Crystal	Space group	System	Method	Remark	Result	experiment
trigonal MnFe₂	P-3m1	(0001)-oriented surface, 4.9 Å film	DFT (PBE)	-	total magnetic moment per atom 1.6 μB per atom	-
trigonal SrMgCuSb₂	P3m1	(11-20)-oriented surface, 6.7 Å film	DFT (PBEsol)	-	calculated Eg 0.0 eV	-
tetragonal KGaF₄	I-4m2	(100)-oriented surface, 3.7 Å film	DFT (PBEsol)	-	E_vac − E_VBM 7.9 eV	-
monoclinic ordered Sc₀.₆In₀.₄N	C2/m	Zr-on-In substitution, 1 in 6	DFT (PBEsol)	-	lattice parameter a 10.63 Å; lattice parameter b 3.208 Å; length of lattice vector c 7.842 Å; average bond length at the dopant site (6 nearest neighbors) 2.235 Å; atomic volume change ΔΩ/Ω0 -0.361 %	-
rhombohedral NaSbSSe	R3m	-	DFT (PBE)	-	volume 25 Å^3/atom	-
hexagonal Ti₅Nb	P6/mmm	neutral Nb antisite on the Ti site (14-fold site), 36-atom cell	r2SCAN+SOC	-	density of states N(E) averaged over approximately EF ± 0.4 eV 1.177 states/eV per atom	-
orthorhombic Si₄CGe₃	Amm2	S-on-C substitution, 1 in 4	r2SCAN meta-GGA	-	density of states N(E) averaged over approximately EF ± 0.4 eV 0.076 states/eV per atom	-
monoclinic ordered Hf₀.₅Zr₀.₅Se₂	C2/m	-	PET-MAD-S 1.6+D3(BJ) (machine-learned potential)	-	formation enthalpy -1.6 eV atom⁻¹	-
orthorhombic Nb₄TaC₃N₂	Amm2	-	DFT (PBE)	-	calculated density 9.087 g/cc; mean nearest-neighbour (NN) spacing 2.243 Å; lattice parameter a 2.865 Å; lattice parameter b 15.07 Å; length of lattice vector c 5.220 Å; avg. distance from N to its 6 NNs 2.256 Å	-
tetragonal SrCu₂As₂	I4/mmm	(100)-oriented surface, 6.2 Å film	DFT (PBEsol)	-	density of states N(E) averaged over approximately EF ± 0.2 eV 0.392 states/eV per atom	-
rhombohedral ordered Ga₀.₆Al₀.₄P₀.₄As₀.₆	R3m	(11-20)-oriented surface, 4.0 Å film	DFT (PBE)	-	mean nearest-neighbour (NN) spacing 2.369 Å; slab thickness between the outermost nuclei 2.623 Å; min. internuclear distance 2.302 Å	-
3C-SiC	F-43m	-	DFT-LDA	-	volume 10 Å^3/atom	volume = 10.35 Å³/atom (diffraction)
monoclinic ordered Ge₀.₅Si₂.₅N₄	Pm	Bi-on-Si substitution (site 5 of 5), 1 in 15	PET-OMat-S (machine-learned potential)	-	substitutional energy 7.8 eV	-
tetragonal NbSiAs	P4/nmm	-	DFT (PBE)	-	density of states N(E) averaged over approximately EF ± 0.2 eV 0.208 states/eV per atom	-
rhombohedral TiMn₂B₆	R-3m	-	DFT-LDA	doubtful: it includes the strain energy of another functional's geometry	energy of mixing ΔE_mix (reference states: MnB₂ and TiB₂, both in space group P6/mmm) 48.44 meV atom⁻¹	-
NiPtCd2Al8	P2/m	neutral Cd vacancy (site 2 of 2), 24-atom cell, from the pure elements	PET-OMat-S (machine-learned potential)	-	E_form 0.2 eV	-